Calculated properties

Q: What does LDA give for SnCd₂Zn₃Te₆ (P3m1)?
A: The directional harmonic mean hole mass ⟨1/m_h*⟩⁻¹ is 0.535 mₑ.

Task: estimate the GFN1-xTB (tight binding) result for ordered In₀.₅Al₀.₅As₀.₂₅P₀.₇₅ (P3m1).
Answer: frequency of the lowest Γ-point optical mode (negative values denote imaginary frequencies) 21.32 cm-1

Task: estimate the HSE06 result for BaMgO2 (P3121).
Answer: E_f -2.6 eV/atom

Task: estimate the r2SCAN result for 3R-YCuO₂.
Answer: lattice parameter a 3.531 angstrom, c lattice constant 17.06 angstrom, ρ 4.990 g/cm3, avg. NN distance r_NN 1.933 angstrom, shortest center-to-vertex distance in the Cu coordination polyhedron 1.817 angstrom and distance from Cu to its farthest first-shell neighbor 1.817 angstrom
Experiment gives it a = 3.53, c = 17.13 Å (3-layer polytype, powder).